First-principles data

Crystal & Symmetry & System & Method & Remark & Result & observed \\
\hline
zinc blende BeSe & F-43m, No. 216 & +1% biaxial strain in the (001) plane, other dimensions held & LDA & - & static dielectric constant κ 8 & - \\
monoclinic Sr3Ba3S2Se4 & C2, No. 5 & - & PET-OMAD-S (machine-learned potential) & - & formation enthalpy -2.1 eV/atom & - \\
NbNiGe & P-62m & - & GGA-PBEsol & - & lowest ω_opt(Γ) (< 0 if imaginary) 115.6 cm^-1 & - \\
27R-SiC & R3m & +2% uniaxial strain along [0001] & GGA-PBEsol & - & cell volume per atom 11 Å3/atom & unstrained SiC (27-layer polytype, R3m): volume = 10.34 Å³/atom (diffraction) \\
rhombohedral AgCsF2 & R-3m, No. 166 & on the lattice of RbAgF2 & HSE06+BSE & - & binding energy of the lowest zero-momentum exciton 2.715 eV; energy of the lowest optically active exciton 3.671 eV; index of refraction n at a wavelength of 589 nm accounting for electron-hole attraction 1.782 & - \\
MgAg2GeSe4 & I-4 & +1.6% uniaxial strain along [100], other dimensions held & HSE06 & without LO-TO splitting & top zone-centre optical mode 273 cm^-1 & - \\
trigonal PtSnZrS6 & P3m1, No. 156 & +2.25% shear strain between [11-20] and [1-100] & r2SCAN+D3(BJ) & without LO-TO splitting & top zone-centre optical mode 368 cm^-1 & - \\
rhombohedral Pt3SSe5 & R3, No. 146 & - & rVV10 & - & cell volume per atom 21 Å3/atom & - \\
monoclinic CoAsO4 & C2/m, No. 12 & - & HSE06+D3(BJ) & - & theoretical min. direct gap 4.619 eV; Voigt–Reuss–Hill shear modulus 63.53 GPa; modulus of elasticity (Hill average) 155.3 GPa; Poisson's ratio (Hill) 0.222 & - \\
cubic La2SrSe4 & Fd-3m, No. 227 & - & GGA-PBEsol & - & electron band mass 0.59 m₀ & - \\
YMg3Pt4Sb4 & P-43m & - & PET-OMAD-S (machine-learned potential) & - & formation enthalpy -0.8 eV/atom & - \\
monoclinic ZrLi2RbKTe4 & P2, No. 3 & - & HSE06 & - & cell volume per atom 36 Å3/atom & - \\